First-principles data

Q: What does HSE06 give for cubic Y2Mo2O7 in Fd-3m, No. 227?
A: The largest local magnetic moment (spin contribution) is 1.343 Bohr magnetons.

Q: What does PBEsol give for a neutral O vacancy (2-fold site) in a sheet of CuSO4 (24-atom cell) (remark: doubtful)?
A: The computed width of the largest electronic gap close to EF is 3.212 eV and the computed energy of the lowest unoccupied state relative to the highest occupied state is 0.346 eV.

Q: What does PET-OMAD-S (machine-learned potential) give for a neutral missing titanium atom in monoclinic ordered Zr0.5Ti0.5Te2 in P2/m, No. 10 (48-atom supercell, referenced to the pure elements) (remark: doubtful: it includes the strain energy of another functional's geometry)?
A: The formation enthalpy is 3.77 eV.

Q: What does r2SCAN give for rhombohedral La2AuAl6Ge4(10-11) surface in R-3m, No. 166 (thickness t = 11.0 Å)?
A: The surface energy γ is 1.07 J m-2.

Task: estimate the PBEsol result for cubic potassium hexachloromanganate(IV) in Fm-3m, No. 225 (remark: doubtful).
Answer: orientationally averaged effective hole mass (harmonic average) 1.341 m₀

Task: estimate the r2SCAN result for monoclinic cobalt phosphosulfide(010) surface in P21/c, No. 14 (thickness t = 13.4 Å).
Answer: ionization energy 5.13 eV

Q: What does PBEsol give for trigonal FeCo4 in P-3m1, No. 164?
A: The net magnetization is 1.69 μ_B/atom.
In experiments on Fe0.2Co0.8 (alloy), the saturation moment per atom is 1.95 μB.

Q: What does rev-vdW-DF2 give for MoPt2Se2S3Te in P1?
A: The formation energy from the elements is -0.36 eV per atom.

Q: What does AK13 give for monoclinic Be3HgZn2Te6 in Cm, No. 8?
A: The computed energy band gap is 1.58 eV.

Task: estimate the r2SCAN result for monoclinic ordered Sc2S0.5Te2.5(100) surface in C2/m, No. 12 (thickness t = 8.4 Å).
Answer: surface energy γ 0.24 J m-2

Q: What does LDA give for a neutral Bi vacancy in Ti5InBi2 in C2/c (32-atom cell)?
A: The near-Fermi-level density of states (DOS, window half-width ≈ 0.4 eV) is 1.147 states/eV per atom.

Q: What does PBEsol give for a thin (311)-oriented layer of lithium oxide (around 14 Å in thickness)?
A: The electron affinity is 1.45 eV.

Task: estimate the PBEsol result for a neutral Sb vacancy (site 1 of 3) in Ca2Rh3CuSb4 in P-4m2 (30-atom cell).
Answer: near-Fermi-level density of states (DOS, window half-width ≈ 0.4 eV) 0.601 states/eV per atom

Q: What does PBEsol give for orthorhombic TiNb5CoNi5 in Imm2, No. 44?
A: The computed energy band gap is 0.00 eV.

Task: estimate the PET-OMAD-S (machine-learned potential) result for a substitutional lithium impurity at the copper site in trigonal CoNiCuAl2 in P3m1, No. 156 (1 out of 6).
Answer: substitution energy E_sub 0.36 eV

Task: estimate the LDA result for hexagonal BaPdGa in P63/mmc, No. 194.
Answer: K0 58 GPa

Q: What does HSE06 give for Cd2Si2AsP3 in C2?
A: The orientationally averaged effective hole mass (harmonic average) is 0.264 m₀.

Task: estimate the r2SCAN result for rhombohedral SrPtO3(10-11) surface in R-3, No. 148 (thickness t = 9.2 Å).
Answer: ionization energy 5.10 eV

Task: estimate the r2SCAN result for a neutral missing selenium atom in cubic Ni3Bi2Se2 in I213, No. 199 (28-site supercell).
Answer: mean outward NN displacement Δr around the defect -0.108 Å and largest displacement of a host atom 0.233 Å

Task: estimate the B3LYP result for a substitutional rhodium impurity at the zirconium site in tetragonal zirconium germanate in I41/a, No. 88 (1 out of 8).
Answer: computed energy of the lowest unoccupied state relative to the highest occupied state 1.968 eV, total magnetization of the cell 1 Bohr magnetons and largest local magnetic moment (spin contribution) 0.638 Bohr magnetons

Q: What does r2SCAN give for trigonal K2CuCoH6 in P-3m1, No. 164 (remark: doubtful)?
A: The orientationally averaged effective hole mass (harmonic average) is 1.911 m₀.

Task: estimate the PET-OMat-S (machine-learned potential) result for a substitutional indium impurity at the antimony site in famatinite Cu3SbS4 (1 out of 4).
Answer: substitution energy E_sub -1.02 eV

Task: estimate the LAK result for cubic silver arsenate in P-43n, No. 218.
Answer: mean atomic volume 15.3 Å^3/atom
Measurements on it find a volume of 14.31 Å³/atom (diffraction).

Task: estimate the r2SCAN result for a neutral Al-on-Sc antisite in ScAu2Al in Fm-3m (32-atom cell).
Answer: mean outward NN displacement Δr around the defect -0.182 Å and largest displacement of a host atom 0.182 Å

Task: estimate the HSE06 result for monoclinic AuAlS2(001) surface in C2/c, No. 15 (thickness t = 8.8 Å).
Answer: computed energy band gap 2.88 eV

Q: What does SCAN+rVV10 give for YFeF6 in C2/m?
A: The net magnetization is 0.62 μ_B/atom.

Task: estimate the HSE06 result for Ca4Pd3Zn in Pmm2.
Answer: near-Fermi-level density of states (DOS, window half-width ≈ 0.4 eV) 0.386 states/eV per atom

Task: estimate the AM05 result for a thin (110)-oriented layer of MnFe2Ge (around 8 angstroms thick, outermost iron swapped out for cobalt).
Answer: net magnetization 1.44 μ_B/atom

Task: estimate the PBEsol result for CsCl-type neptunium monotelluride(110) surface (thickness t = 7.8 Å).
Answer: net magnetization 2.45 μ_B/atom

Q: What does PBEsol+DMFT give for orthorhombic CrIr2(001) surface in Cmcm, No. 63 (thickness t = 4.2 Å)?
A: The maximum PM-phase persistent d-shell moment is 1.189 Bohr magnetons, the maximum instantaneous local moment of a d shell is 2.425 Bohr magnetons and the quasiparticle mass renormalisation is 1.628.

Task: estimate the r2SCAN result for neutral silicon on the germanium site (site 5 of 7) in trigonal ordered Ge1.75Si0.25C in P3m1, No. 156 (36-atom supercell, referenced to the pure elements).
Answer: formation enthalpy -0.52 eV

Q: What does PET-MAD-S 1.6+D3(BJ) (machine-learned potential) give for barite-type potassium tetrafluoroborate(100) surface (thickness t = 8.6 Å)?
A: The surface energy γ is 0.34 J m-2.